Calculated properties

[r2SCAN] low cristobalite (silica): cell volume per atom = 14.4 Å^3/atom; vs experiment: volume = 14.27 Å³/atom (diffraction)
[PBEsol] phi-AgIn2 (I4/mcm), Co substituting for In, 1 in 16: density of states N(E) averaged over approximately EF ± 0.4 eV = 0.462 states/eV per atom
[r2SCAN] Pt2Al3 (P-3m1), V substituting for Pt, 1 in 18: substitutional energy = 3.49 eV
[r2SCAN] In2Cu2Ni2TiHf (P-4m2, tetragonal), substitutional Tl impurity at the In site (site 1 of 2), substitution level 1/8: density of states N(E) averaged over approximately EF ± 0.4 eV = 0.452 states/eV per atom
[r2SCAN] Cu2NaKTe2 (P-3m1, trigonal), substitutional Bi impurity at the Te site, substitution level 1/8: cell length a = 4.411 Å, unit cell dimension c = 9.443 Å, average distance from the dopant site to its 3 nearest neighbors = 2.577 Å, relative variation of the volume per atom = 1.488 %
[r2SCAN] ZrScS(100) surface (P4/nmm, tetragonal), 9.0 Å slab: electron work function = 3.21 eV
[N12] Ca2Cu4ZnSi3 (P-4m2), neutral Cu-on-Si antisite (4-fold site), 30-atom cell, from the pure elements (remark: doubtful: it includes the strain energy of another functional's geometry): formation energy E_f = 1.05 eV
[r2SCAN+SOC] ordered Sc5Sb1.5As1.5 (P-62m, hexagonal), substitutional Ga impurity at the As site, substitution level 1/6: density of states N(E) averaged over approximately EF ± 0.4 eV = 0.749 states/eV per atom
[MACE-MPA-0 (machine-learned potential)] PdScY(001) surface (Pnma, orthorhombic), 4.2 Å slab: surface energy per unit area = 0.90 J m-2
[r2SCAN] In3AgP2Te2 (P-4m2, tetragonal), substitutional Si impurity at the P site, substitution level 1/8: substitutional energy = 1.31 eV
[HSE06] CaH2F4 (Fddd, orthorhombic), neutral F vacancy defect, 28-atom host supercell: average displacement of first-nearest-neighbor atoms away from the defect site = -0.605 Å, maximum displacement of a host atom from its unrelaxed position = 0.617 Å
[HSE06] Ba6O5F(010) surface (C2/m, monoclinic), 5.8 Å slab (remark: doubtful: it includes the strain energy of another functional's geometry): surface energy per unit area = 1.05 J m-2
[HSE06] ordered ScTe0.5Se0.5 (R3m, rhombohedral), substitutional I impurity at the Te site, substitution level 1/7: density of states N(E) averaged over approximately EF ± 0.4 eV = 0.444 states/eV per atom
[r2SCAN] YGe (C2/c, monoclinic), neutral C at an interstitial site, Ge-rich case, periodic cell with 32 atoms: formation energy E_f = 1.84 eV
[r2SCAN+SOC] Al5Mo (P6_322, hexagonal), substitutional Na impurity at the Al site (site 1 of 3), substitution level 1/40: density of states N(E) averaged over approximately EF ± 0.4 eV = 0.220 states/eV per atom
[LDA] Zn2CuPd (P4/mmm, tetragonal), substitutional Pt impurity at the Pd site, substitution level 1/8 (remark: doubtful: it includes the strain energy of another functional's geometry): substitutional energy = -0.11 eV
[AM05] NiBa3O4 (R-3c, rhombohedral), substitutional F impurity at the O site (next to 6 Ba), substitution level 1/16 (remark: doubtful: it includes the strain energy of another functional's geometry): substitutional energy = -1.82 eV
[HSE06+D3(BJ)] ordered HfSe1.5Te0.5 (Pm, monoclinic), substitutional Bi impurity at the Se site (site 2 of 3), substitution level 1/12: theoretical energy gap between occupied and unoccupied states = 0.000 eV
[PBEsol] Y2BaO2 (I4/mmm, tetragonal) (remark: without LO-TO splitting): highest phonon wavenumber at q = 0 (without LO–TO splitting) = 492 cm-1
[mBEEF] CuRa2PoO6 (Fm-3m, cubic), neutral Cu vacancy defect, 40-atom host supercell: density of states N(E) averaged over approximately EF ± 0.4 eV = 0.423 states/eV per atom
[PBEsol] Zn5Au6Mg(001) surface (Immm, orthorhombic), 6.6 Å slab: density of states N(E) averaged over approximately EF ± 0.2 eV = 0.402 states/eV per atom
[LDA+U] LiNbO3-type zinc metagermanate (R3c, rhombohedral), substitutional B impurity at the Ge site, substitution level 1/8: net spin magnetisation per cell = 0.998 Bohr magnetons, largest local spin magnetic moment μ_spin = 0.140 Bohr magnetons
[HSE12s] Al2Cu3CoHf2 (P3m1, trigonal), neutral Hf vacancy defect (8-fold site), 32-atom host supercell: density of states N(E) averaged over approximately EF ± 0.4 eV = 0.415 states/eV per atom
[rev-vdW-DF2] BiAsSe2S (C2/m, monoclinic): cell length a = 6.812 Å, unit-cell edge length b = 3.932 Å, unit cell dimension c = 18.76 Å, density = 6.309 g/cm^3, mean nearest-neighbour (NN) spacing = 2.755 Å, average distance between S and its 6 nearest neighbours = 2.863 Å
[PBEsol] VIr3 (Pm-3m): density of states N(E) averaged over approximately EF ± 0.4 eV = 0.679 states/eV per atom
[r2SCAN+D3(BJ)-ATM] CuMgCa (Pbcm, orthorhombic), neutral Ca interstitial, 24-atom host supercell: density of states N(E) averaged over approximately EF ± 0.4 eV = 0.492 states/eV per atom
[HSE06] TiZrSi (P31m, trigonal), neutral Zr vacancy defect, 27-atom host supercell: density of states N(E) averaged over approximately EF ± 0.4 eV = 0.512 states/eV per atom
[r2SCAN] Ga2TiHf2(100) surface (P4/mbm, tetragonal), 6.9 Å slab: surface energy per unit area = 2.27 J m-2
[HSE06] Pd2Ta(010) surface (Immm, orthorhombic), 5.8 Å slab: density of states N(E) averaged over approximately EF ± 0.2 eV = 0.642 states/eV per atom
[HSE06] ordered Hg0.6Zn0.4Te(010) surface (Imm2, orthorhombic), 11.2 Å slab: EA = 3.91 eV
[HSE06] ZnZr2Mg2, slab model of the (001) surface, film thickness ~10 Å, plane indexed on the ordered lattice: electron work function = 2.81 eV
[HSE06] RuV15 (Pm-3m, cubic), neutral vanadium vacancy defect (site 3 of 4), Ru-rich case, periodic cell with 32 atoms (remark: doubtful: it includes the strain energy of another functional's geometry): formation energy E_f = 2.79 eV